Experimentally, the (110) surface of ZnS (F-43m) has an electron affinity of 3.8 eV ((110) face, photoemission ionisation energy minus band gap). Within optB88-vdW, the (110) surface of sphalerite (zinc sulfide) (15.1 Å thick film) is found to have an electron affinity of 3.98 eV.

lutetium chloride (space group C2/m, no. 12) was studied in PBE+D3(BJ), where its highest zone-centre vibration of the computed cell equals 264.6 cm⁻¹.

Experimentally, WP (Pnma) has a volume of 14.39 Å³/atom (diffraction). Within PET-OMat-S (machine-learned potential), tungsten phosphide (space group I41md, no. 109) is found to have a volume of 14.7 Å³ per atom.

N substituting for O (next to 2 Ti) in Ti3SiO8 (space group P-4m2) (1 in 16) was studied in GGA-PBEsol, where its net spin moment of the cell equals 1 μB.

Within GGA-PBEsol, a Ca_i⁰ center in ZnCa2N2 (space group I4/mmm, no. 139) (periodic cell with 25 atoms) is found to have a largest shift of a host atom of 1.048 Å.

An Al_Si center in orthorhombic NiTiSi (space group Pnma, no. 62) (1 in every 8 substituted) was studied in r²SCAN, where its density of states within about 0.4 eV of the Fermi level equals 0.524 states/eV per atom.

Within GGA-PBEsol, the (010) surface of gold(III) oxide (space group Fdd2, no. 43) (6.4 Å thick film) is found to have an ionization potential of 6.54 eV.

The (110) surface of ZnBeO2 (space group I-42d, no. 122) (6.1 Å thick film) was studied in GGA-PBE, where its surface energy equals 1.01 J/m².

Within GGA-PBE, the (110) surface of ordered Zr0.5Ti0.5N (space group P4/mmm, no. 123) (8.9 Å thick film) is found to have a surface energy of 1.25 J/m².

As measured, FeB (Pnma) has an ordered moment of 1.1 μB (for Fe, 4 K, magnetisation). iron monoboride (space group Pnma, no. 62) was studied in DFT-LDA, where its density of states within about 0.2 eV of the Fermi level equals 0.802 states/eV per atom, its spin polarisation near the Fermi level equals -73.05 % and its largest spin moment on one atom equals 1.234 μB.

A V_As⁰ center (next to 4 In) in GaIn5P4As2 (space group P1, no. 1) (periodic cell with 24 atoms) was studied in RPBE (remark: doubtful), where its net spin moment of the cell equals 0.211 μB and its largest spin moment on one atom equals 0.050 μB.

Within MACE-MPA-0 (machine-learned potential), Mg2Cs2Cl3I3 (space group Pm, no. 6) is found to have an energy of formation of -1.75 eV per atom.

The (11-20) surface of ordered AlAs0.5P0.5 (space group P3m1, no. 156) (5.9 Å thick film) was studied in DFT-LDA, where its electron affinity equals 4.60 eV.

Within HSEsol, the (11-20) surface of Sn2GeSeTe2 (space group P3m1) (8.7 Å film) is found to have a theoretical smallest direct gap of 1.154 eV.

ordered Hf0.5Ti0.5O2 (space group P21/m, no. 11) was studied in GGA-PBEsol, where its volume equals 18.5 Å³ per atom.

Within GGA-PBEsol, the (010) surface of NiPdSi2 (space group Pmn21, no. 31) (21.5 Å thick film) is found to have a work function of 4.82 eV.

A P_N center (site 4 of 4) in Zr4HfCN4 (space group R3m, no. 160) (dopant: P, 25%) was studied in GGA-PBEsol, where its lattice constant a equals 3.300 Å, its lattice constant c equals 41.45 Å, its mean distance from the doped site to its 6 nearest neighbours equals 2.616 Å and its change in volume per atom equals 9.464 %.

A Hf_Sc center in scandium aluminate perovskite (space group Pnma, no. 62) (dopant: Hf, 25%) was studied in GGA-PBE (remark: doubtful: the moment doesn't fit the electron count, so bands are partly filled on this k-mesh), where its theoretical widest gap near the Fermi level equals 4.646 eV and its theoretical gap between filled and empty levels equals 0.000 eV.

Within GGA-PBE, SnInAu (space group P3m1, no. 156) is found to have a density of states within about 0.2 eV of the Fermi level of 0.464 states/eV per atom.

BaSrScTaO6 (space group F-43m) was studied in PW91, where its mean electron mass equals 0.57 electron masses.

The (100) surface of CaAg (space group Cmcm) (4.1 Å film) was studied in vdW-DF-C09, where its surface energy equals 1.03 J/m².

Within r²SCAN, the (010) surface of Zr3Hf3SiC2N3 (space group Cm, no. 8) (15.0 Å thick film) is found to have a theoretical band gap of 0.00 eV.

Hf3TiC2N2 (space group P4mm) was studied in GGA-PBE, where its elastic constant C33 equals 535.0 GPa and its elastic constant C44 equals 172.2 GPa.

Within GGA-PBEsol, In6AlGaSe8 (space group P-42m) is found to have an energy of formation of -0.48 eV per atom.

The (11-20) surface of ordered Sn0.5Ge0.5 (space group R-3m, no. 166) (6.5 Å thick hydrogen-passivated film) was studied in GGA-PBEsol, where its distance between the film's outermost nuclei other than H equals 4.543 Å and its shortest distance between two atoms other than H equals 2.469 Å.

Within WC, the (110) surface of Al2CuNi (space group P4/mmm, no. 123) (10.2 Å thick film) is found to have a density of states within about 0.2 eV of the Fermi level of 0.352 states/eV per atom.

When CuSbS2 (Pnma) is measured, the ionisation energy is 4.98 eV (thermally treated, after in vacuo surface cleaning, residual Na and oxide, XPS). The (100) surface of chalcostibite copper antimony disulfide (15.0 Å thick film) was studied in r²SCAN, where its ionization potential equals 5.10 eV.

AlIn2GaAs3P (space group Cm) was studied in MS2, where its theoretical band gap equals 0.89 eV.

GaAlSc3N5 (space group Cmcm, no. 63) was studied in r²SCAN, where its volume equals 10.5 Å³ per atom.

As measured, the (10-10) surface of Os (P63/mmc) has a work function of 5.34 eV (single crystal, (10-10) face). Within r²SCAN, the (10-10) surface of osmium (space group P63/mmc, no. 194) (7.1 Å thick film) is found to have a work function of 5.23 eV.

ordered Ga0.5Al0.5N (space group R-3m, no. 166) was studied in PET-OMAD-S (machine-learned potential), where its volume equals 8.8 Å³ per atom.

The (001) surface of alpha-CrSr2O4 (19.1 Å thick film) was studied in GGA-PBEsol (remark: doubtful: it includes the strain energy of another functional's geometry), where its surface energy equals 0.66 J/m².